Simulation summary

Calculations on Br5Li2Ni (Cm, no. 8) with hybrid DFT (HSE06) yield a calculated band gap of 1.00 eV. Calculations on KLaO6Zr2 (Amm2, no. 38) with HSEsol yield a calculated band gap of 4.73 eV. Calculations on Te4TiZr (P2/m, no. 10) (-2.4% biaxial strain in the (100) plane) with r²SCAN+D3(BJ) yield a calculated band gap of 0.00 eV. With DFT-LDA, we obtain for In4Se5S3 (Cm) (Cm order with 40% unlike pairs) a calculated band gap of 0.16 eV. Calculations on CdPb2Sn4Te8Zn (Fmmm, no. 69) with hybrid DFT (HSE06) yield a calculated band gap of 0.00 eV. With DFT (r2SCAN), we obtain for AsF3O4Sn3 (P1, no. 1) (on the lattice of Ge3AsO4F3) a calculated band gap of 3.52 eV. With BEEF-vdW, we obtain for Ir7Ni3 (C2/m, no. 12) (+1.5% biaxial strain in the (001) plane) a calculated band gap of 0.00 eV. With DFT (PBEsol), we obtain for K2PbSnGeSe4 (Cm) a calculated band gap of 0.74 eV. Calculations on Al2Ga2InP5 (I-4m2, no. 119) (-3% biaxial strain in the (001) plane) with hybrid DFT (HSE06) yield a calculated band gap of 1.90 eV. With M06-2X, we obtain for Ge5N8Si (Pm, no. 6) (+5.4% shear strain between [001] and [010]) a calculated band gap of 7.49 eV. With HSE06+D3(BJ), we obtain for Hf3S2Se2Te2 (P3m1) (+3.6% shear strain between [1-100] and [0001]) a calculated band gap of 0.00 eV. Calculations on Bi2S3 (R-3m) (at 2 GPa) with WC yield a calculated band gap of 0.00 eV. In the lab, Bi2S3 (Pnma) at ambient pressure shows a band gap of 1.3 eV (298 K). With DFT (PBEsol), we obtain for GeMn (Pm-3m, no. 221) (on the lattice of MnSi) a calculated band gap of 0.00 eV. Experimentally, unstrained GeMn (P213) has a band gap of 0 eV (a metal, no gap). Calculations on GeNi3Se4 (Pmm2, no. 25) with DFT (PBEsol) yield a calculated band gap of 0.00 eV. With HSE06+D3, we obtain for C8H4N2O2 (P21/c, no. 14) a calculated band gap of 4.16 eV. With optB86b-vdW, we obtain for CuPd2V (Fmmm, no. 69) a calculated band gap of 0.00 eV. With AM05, we obtain for GaInP2 (P3m1, no. 156) (-1.5% biaxial strain in the (0001) plane) a calculated band gap of 0.73 eV. In the lab, unstrained Ga0.5In0.5P (alloy, F-43m) shows a band gap of 1.9 eV (298 K, direct, random alloy (disordered Ga/In)). With DFT-LDA, we obtain for Co2PtAl3 (P3m1) a calculated band gap of 0.00 eV. With HSE06+D3, we obtain for ClInSe (Pmmn, no. 59) a calculated band gap of 1.70 eV. Calculations on BaO5Ti2 (C2/m, no. 12) with SOGGA yield a calculated band gap of 1.85 eV. Measurements on BaO5Ti2 (C2) find an optical gap of 3.4 eV (roughly, at an unstated temperature, from the optical absorption edge, on a single crystal). Calculations on Hf2P3 (Cmcm, no. 63) with MS-PBEl yield a calculated band gap of 0.00 eV. With AM05, we obtain for AgIn2NaTe4 (I-42m, no. 121) a calculated band gap of 0.28 eV. With HISS, we obtain for BaFe2Si (P63/mmc) (remark: doubtful: the cell isn't fully relaxed) a calculated band gap of 0.00 eV. Calculations on Cu2Al2Se2TeS (P1) with DFT (r2SCAN) yield a calculated band gap of 1.45 eV. Calculations on AsBaFMg (P4/nmm, no. 129) with evGW0@PBEsol yield a calculated band gap of 2.55 eV. Calculations on C6H8N2O2 (P21/c, no. 14) (+2% biaxial strain in the (010) plane, other dimensions held) with HSE06+D3 yield a calculated band gap of 3.29 eV. With DFT (PBEsol), we obtain for Rh3V2 (Immm, no. 71) a calculated band gap of 0.00 eV. With DFT (r2SCAN), we obtain for NbO8TaY2 (P2, no. 3) a calculated band gap of 4.03 eV. Calculations on Mg2PbBe2Te5 (R3m) with hybrid DFT (HSE06) yield a calculated band gap of 1.17 eV. Calculations on SiGe4 (R-3m) (at 4.5 GPa) with evGW0@r²SCAN yield a calculated band gap of 0.71 eV. When Ge0.8Si0.2 (diamond, random alloy, Fd-3m) at ambient pressure is measured, the band gap is 0.85 eV (300 K). Calculations on ClSbSe (P63mc, no. 186) with QSGW yield a calculated band gap of 2.03 eV. With HSE06+D3, we obtain for C6H8I4Hg2N2 (P-1, no. 2) a calculated band gap of 3.48 eV.